First-principles data

Calculations on SnThLi2Se4 (#10) with DD-r2SCANH yield a theoretical minimum direct energy gap of 1.839 eV. Calculations on hafnium zirconate (#59) with HSE06 hybrid DFT yield a theoretical minimum direct energy gap of 5.905 eV. Calculations on SnCdCu2STe3 (#8) (under an applied pressure of 1.5 GPa) with HISS+SOC yield a theoretical minimum direct energy gap of 1.111 eV. Measurements on MgZn3O4 (alloy, P63mc) find a band gap of 3.83 eV (film, optical absorption). Calculations on MgZn3O4 (I-42m) (+1% uniaxial strain along [100], other dimensions held) with HSE06 hybrid DFT yield a theoretical minimum direct energy gap of 3.015 eV. With DFT-LDA, we obtain for TlSiS3 (P-31m) (+1.5% biaxial strain in the (0001) plane, other dimensions held) (remark: doubtful: the gap is so narrow that the bands may be crossed or inverted) a theoretical minimum direct energy gap of 0.808 eV. Calculations on Sn2As2Te5 (#164) (ε_biax = -2% in the (0001) plane) with mTASK yield a theoretical minimum direct energy gap of 0.301 eV. As measured, unstrained CdGa2Se4 (thiogallate, I-4) has a smallest direct gap of 2.32 eV (300 K, allowed transition, optical). Calculations on CdGa2Se4 (P-42m) (on the lattice of ZnGa2Se4) with DFT (PBEsol) yield a theoretical minimum direct energy gap of 1.105 eV. Calculations on CuC2NH2Br (#2) (ε_biax = +1.2% in the (010) plane) with rVV10 yield a theoretical minimum direct energy gap of 1.155 eV. With HSE06 hybrid DFT, we obtain for MgKSb (#194) a theoretical minimum direct energy gap of 1.582 eV. With r2SCAN meta-GGA, we obtain for MoKLiO4 (#82) a theoretical minimum direct energy gap of 5.099 eV. With r2SCAN+D3(BJ)-ATM+SOC, we obtain for Al2Ga2InP5 (#119) a theoretical minimum direct energy gap of 1.619 eV. Calculations on stannite CdCu2SiTe4 (ε_biax = +3% in the (110) plane) with evGW@r2SCAN yield a theoretical minimum direct energy gap of 0.681 eV. Calculations on Zn4S2SeTe (#6) (uniaxially strained by +0.8% along [100]) with r2SCAN+D3(BJ) yield a theoretical minimum direct energy gap of 1.416 eV. With GW (G₀W₀@PBE), we obtain for Al2GaSb3 (#156) (under an applied pressure of 6 GPa) a theoretical minimum direct energy gap of 1.426 eV. With DFT (PBEsol), we obtain for Zn2HgPbS4 (#160) (with the lattice vectors of CdHgZn2S4) a theoretical minimum direct energy gap of 1.176 eV. Calculations on CdZnHgSe3 (#9) (uniaxially strained by +1% along [010]) with TPSSh yield a theoretical minimum direct energy gap of 0.921 eV. With DD-r2SCANH, we obtain for Sn3S2Se4 (Cm) (+0.5% biaxial strain in the (001) plane) a theoretical minimum direct energy gap of 1.711 eV. Calculations on beryllium monosulfide (#136) with r2SCAN meta-GGA yield a theoretical minimum direct energy gap of 4.389 eV. Calculations on SnSbAsO6 (#149) with HISS yield a theoretical minimum direct energy gap of 3.814 eV, a directional harmonic mean hole mass ⟨1/mh*⟩⁻¹ of 0.560 m_0, a Voigt–Reuss–Hill shear modulus of 52.68 GPa, a Hill Young's modulus EH of 138.8 GPa, an elastic constant C11 of 284.3 GPa and an elastic constant C12 of 139.4 GPa. With SOGGA11, we obtain for ZnHg2SeTe2 (#44) (uniaxially strained by -1.2% along [100]) a theoretical minimum direct energy gap of 0.337 eV. In the lab, ZnMgO2 (alloy, P63mc) shows a band gap of 4.5 eV (film). Calculations on ZnMgO2 (#115) (under an applied pressure of 15 GPa) with DD-r2SCANH yield a theoretical minimum direct energy gap of 5.240 eV. When Cu2CdSnS4 (tetragonal, I-42m) at ambient pressure is measured, the band gap is 1.38 eV. With HSE06 hybrid DFT, we obtain for stannite Cu2CdSnS4 (I-42m) (at 3 GPa) a theoretical minimum direct energy gap of 1.257 eV. With HSE06 hybrid DFT, we obtain for Al2InN3 (#119) a theoretical minimum direct energy gap of 2.955 eV. With HISS, we obtain for rhenium nitride tetrachloride (#79) a theoretical minimum direct energy gap of 2.532 eV. With GW (G₀W₀@r2SCAN), we obtain for BaSr3Ag4Sb4 (C2/m) a theoretical minimum direct energy gap of 0.610 eV. With DFT (PBEsol), we obtain for AgKF6 (#166) (under an applied pressure of 1.5 GPa) a theoretical minimum direct energy gap of 1.478 eV. Calculations on Hg3CdTe4 (#160) (under an applied pressure of 0.5 GPa) with HISS yield a theoretical minimum direct energy gap of 0.581 eV. When unstrained CsSnCl3 (cubic perovskite, Pm-3m) is measured, the band gap is 2.83 eV (powder, 300 K, UV-visible diffuse reflectance). Calculations on caesium tin chloride (#140) (with the lattice vectors of CsSnBr3) with DFT (PBEsol) yield a theoretical minimum direct energy gap of 1.166 eV. With DSH, we obtain for gallium orthotantalate (#12) a theoretical minimum direct energy gap of 7.577 eV. Calculations on Al2B3N5 (#160) (ε_biax = -1.5% in the (0001) plane) with DFT-LDA yield a theoretical minimum direct energy gap of 3.300 eV. With HSE06 hybrid DFT, we obtain for PbSrSSe (#123) a theoretical minimum direct energy gap of 1.418 eV. With DFT-LDA, we obtain for Zn3MgS3Se (#38) (ε_biax = -3% in the (001) plane) a theoretical minimum direct energy gap of 1.664 eV.